Simulation summary

Calculations on Ta3Ru2Rh2Co5 (space group Pmm2) with MACE-MPA-0 (machine-learned potential) yield a VRH shear modulus G of 122.8 GPa, a Young's modulus (Voigt–Reuss–Hill average) of 318.4 GPa, an isotropic Poisson ratio (VRH) of 0.296, a longitudinal acoustic velocity (polycrystalline average) of 5.753 km s⁻¹, a S-wave velocity of the polycrystalline material of 3.094 km s⁻¹ and a θ_D from elastic constants of 432.6 K.
With GFN1-xTB (tight binding), we obtain for Ga6P5As (space group C222) a VRH shear modulus G of 36.46 GPa and a Young's modulus (Voigt–Reuss–Hill average) of 92.63 GPa.
Calculations on Hf3Si3N8 (space group P-6) with PET-OMat-S (machine-learned potential) yield a VRH shear modulus G of 43.26 GPa, a Young's modulus (Voigt–Reuss–Hill average) of 118.7 GPa, an elastic modulus C11 of 208.6 GPa, an elastic modulus C12 of 147.1 GPa, an elastic modulus C13 of 90.57 GPa and an elastic modulus C33 of 311.7 GPa.
Calculations on ScTaGe2Te2 (space group P4mm) with PET-OMat-S (machine-learned potential) yield a VRH shear modulus G of 53.27 GPa, a Young's modulus (Voigt–Reuss–Hill average) of 131.8 GPa, an elastic modulus C11 of 138.3 GPa, an elastic modulus C12 of 59.18 GPa, an elastic modulus C13 of 60.42 GPa and an elastic modulus C33 of 118.2 GPa.
With PET-MAD-S 1.6 (machine-learned potential), we obtain for Ag2I3 (space group R-3c) a VRH shear modulus G of 3.03 GPa, a Young's modulus (Voigt–Reuss–Hill average) of 8.79 GPa, an elastic modulus C11 of 37.13 GPa, an elastic modulus C12 of 29.72 GPa, an elastic modulus C13 of 26.11 GPa and an elastic modulus C33 of 40.78 GPa.
Calculations on Hf2N2S (space group P6_3/mmc) with SevenNet-l3i5 (machine-learned potential) yield a VRH shear modulus G of 62.54 GPa, a Young's modulus (Voigt–Reuss–Hill average) of 166.7 GPa, an elastic modulus C11 of 266.9 GPa, an elastic modulus C12 of 158.7 GPa, an elastic modulus C13 of 101.8 GPa and an elastic modulus C33 of 245.5 GPa.
With PET-OMAD-S (machine-learned potential), we obtain for RuC2 (space group Pmmn) a VRH shear modulus G of 143.9 GPa, a Young's modulus (Voigt–Reuss–Hill average) of 366.7 GPa, a maximum zone-centre phonon frequency ω_max of the modelled cell of 1472 cm⁻¹, an isotropic Poisson ratio (VRH) of 0.274, a longitudinal acoustic velocity (polycrystalline average) of 8.015 km s⁻¹ and a S-wave velocity of the polycrystalline material of 4.471 km s⁻¹.
With MACE-MPA-0 (machine-learned potential), we obtain for Ga2AlPAs2 (space group Pm) a VRH shear modulus G of 38.27 GPa, a Young's modulus (Voigt–Reuss–Hill average) of 98.52 GPa, an isotropic Poisson ratio (VRH) of 0.287, an estimated Vickers hardness (empirical correlation) of 5.779 GPa, a longitudinal acoustic velocity (polycrystalline average) of 5.490 km s⁻¹ and a S-wave velocity of the polycrystalline material of 3.000 km s⁻¹.
With PBE+U, we obtain for rock-salt CdO a VRH shear modulus G of 52.10 GPa, a Young's modulus (Voigt–Reuss–Hill average) of 138.1 GPa, an isotropic Poisson ratio (VRH) of 0.325, a longitudinal acoustic velocity (polycrystalline average) of 5.076 km s⁻¹, a S-wave velocity of the polycrystalline material of 2.583 km s⁻¹ and a θ_D from elastic constants of 360.6 K. As measured, CdO (Fm-3m) has a Debye temperature of 415 K (cubic).
Calculations on cubic BaSnO3 (space group Pm-3m) with GGA-PBE yield a VRH shear modulus G of 86.99 GPa, a Young's modulus (Voigt–Reuss–Hill average) of 209.9 GPa, an elastic modulus C11 of 226.9 GPa, an elastic modulus C12 of 65.18 GPa and an elastic modulus C44 of 91.32 GPa. In the lab, it shows a shear modulus of 99.9 GPa (polycrystal, 95% dense, ultrasonic pulse-echo) and a Young's modulus of 244 GPa (cubic, ceramic, 298 K, about 95% dense).
With PET-OMat-S (machine-learned potential), we obtain for BaSnPCl (space group R3m) a VRH shear modulus G of 7.59 GPa, a Young's modulus (Voigt–Reuss–Hill average) of 18.73 GPa, an elastic modulus C11 of 44.68 GPa, an elastic modulus C12 of 18.48 GPa, an elastic modulus C13 of 2.18 GPa and an elastic modulus C33 of 8.58 GPa.
Calculations on YGaAl2N4 (space group P3m1) with PET-OMat-S (machine-learned potential) (remark: doubtful: the cell is unstable against strain in DFT) yield a VRH shear modulus G of 75.66 GPa, a Young's modulus (Voigt–Reuss–Hill average) of 193.7 GPa, an elastic modulus C11 of 262.6 GPa, an elastic modulus C12 of 83.15 GPa, an elastic modulus C13 of 80.27 GPa and an elastic modulus C33 of 310.4 GPa.